PrCo9Si4 (I4/mcm): calculated and measured properties

### Lattice constant a
| source | value | notes |
|---|---|---|
| PBE | 7.745 Å | calculated |
| measured | 7.789 Å | tetragonal derivative of NaZn13 type, x-ray diffraction |

### Lattice constant c
| source | value | notes |
|---|---|---|
| PBE | 11.48 Å | calculated |
| measured | 11.513 Å | tetragonal derivative of NaZn13 type, x-ray diffraction |